Simulation summary

Q: What does HSE06 give for orthorhombic perovskite sodium trifluoromanganate?
A: The theoretical E$_{g}$ is 4.93 eV.

Task: estimate the r2SCAN result for UPd2Cd2 (I4/mmm).
Answer: theoretical E$_{g}$ 0.00 eV

Q: What does HSE06 give for Zn$_{2}$InCr$_{3}$O$_{8}$ (C2)?
A: The theoretical E$_{g}$ is 4.25 eV.

As measured, CrVO4 (phase II) has a band gap of 2.6 eV.
Task: estimate the r²SCAN+U result for chromium(III) vanadate (Cmm2).
Answer: theoretical E$_{g}$ 1.29 eV

Q: What does HSE06 give for AcCoO3 (Imma)?
A: The theoretical E$_{g}$ is 2.24 eV.

Q: What does HSE06 give for Na$_{2}$LiBe$_{2}$F$_{7}$ (P$\bar{4}$2$_{1}$m)?
A: The theoretical E$_{g}$ is 9.30 eV.

Q: What does r²SCAN+rVV10 give for Ta$_{2}$N$_{3}$ (P$\bar{3}$m1)?
A: The theoretical E$_{g}$ is 0.00 eV.

Experiment gives ZnIn2S4 (phase not stated) a band gap of 2.2 eV.
Q: What does PBE give for ZnIn2S4 (Cmc21)?
A: The theoretical E$_{g}$ is 0.53 eV.

Task: estimate the an optimally tuned hybrid with spin-orbit coupling result for HgPtF6 (R-3).
Answer: theoretical E$_{g}$ 5.48 eV

Task: estimate the HSE06 result for Ag$_{3}$AsI$_{6}$ (R3).
Answer: theoretical E$_{g}$ 2.30 eV

Q: What does HSE06 give for K$_{2}$NiI$_{6}$ (P4/mnc)?
A: The theoretical E$_{g}$ is 0.47 eV.

Task: estimate the r²SCAN+U result for FeMoF$_{6}$ (R$\bar{3}$).
Answer: theoretical E$_{g}$ 1.87 eV

When CaFeOS (P63mc) is measured, the band gap is 1.43 eV (polar hexagonal layered, CaZnOS type, powder, diffuse reflectance UV-visible spectroscopy).
Q: What does HSE06 give for CaFeOS (P6$_{3}$mc)?
A: The theoretical E$_{g}$ is 2.56 eV.

Q: What does r²SCANh give for MgTiO$_{2}$ (Cm) (treated as non-magnetic)?
A: The theoretical E$_{g}$ is 0.79 eV.

Task: estimate the HSE06 result for Rb2Mg2AsP (P-6m2).
Answer: theoretical E$_{g}$ 1.41 eV

Q: What does PBE give for LaIn$_{2}$Sn$_{2}$ (P4/m)?
A: The theoretical E$_{g}$ is 0.00 eV.

Task: estimate the HSE06 result for CaCN2 (Cmc21).
Answer: theoretical E$_{g}$ 2.79 eV

Q: What does HSE06 give for Bi3O2S3 (I4/mmm)?
A: The theoretical E$_{g}$ is 0.84 eV.

Q: What does HSE06 give for Ba$_{3}$Ir(CN)$_{3}$ (P6$_{3}$/m)?
A: The theoretical E$_{g}$ is 1.14 eV.

Task: estimate the DD-r²SCANH with spin-orbit coupling result for Pb$_{2}$BiSbO$_{6}$ (R3).
Answer: theoretical E$_{g}$ 3.21 eV

Q: What does GW (G0W0 from r²SCAN) give for Re$_{3}$Se$_{4}$Br (P$\bar{1}$) (start: r²SCAN)?
A: The theoretical E$_{g}$ is 1.82 eV.

Task: estimate the HSE06 result for BaMgTeSe (P6$_{3}$mc).
Answer: theoretical E$_{g}$ 3.03 eV

Q: What does HSE06 give for Rb$_{2}$AgVSe$_{4}$ (Fddd)?
A: The theoretical E$_{g}$ is 1.55 eV.

Q: What does HSE06 give for tricarbon dioxide (Cmc2$_{1}$)?
A: The theoretical E$_{g}$ is 2.19 eV.

Task: estimate the HSE06 result for Se$_{2}$IBr$_{2}$Cl (R3).
Answer: theoretical E$_{g}$ 2.55 eV

Q: What does r2SCAN give for ScAlB$_{2}$ (R3m)?
A: The theoretical E$_{g}$ is 0.00 eV.

Task: estimate the HSEsol result for BaMg2Sb2 (I4/mmm).
Answer: theoretical E$_{g}$ 0.75 eV

Q: What does HSEsol give for CsTl$_{4}$F$_{5}$ (I4)?
A: The theoretical E$_{g}$ is 3.83 eV.

Q: What does HSE06 give for Pd$_{2}$SeCl$_{2}$ (Imm2)?
A: The theoretical E$_{g}$ is 0.00 eV.

Q: What does HSE06 give for NiTa$_{2}$SeS$_{4}$ (Cmcm)?
A: The theoretical E$_{g}$ is 0.10 eV.

Q: What does PBE give for MnOsAs (P-62m)?
A: The theoretical E$_{g}$ is 0.00 eV.

Task: estimate the r2SCAN result for Ba$_{2}$GaTaO$_{6}$ (R$\bar{3}$m).
Answer: theoretical E$_{g}$ 4.12 eV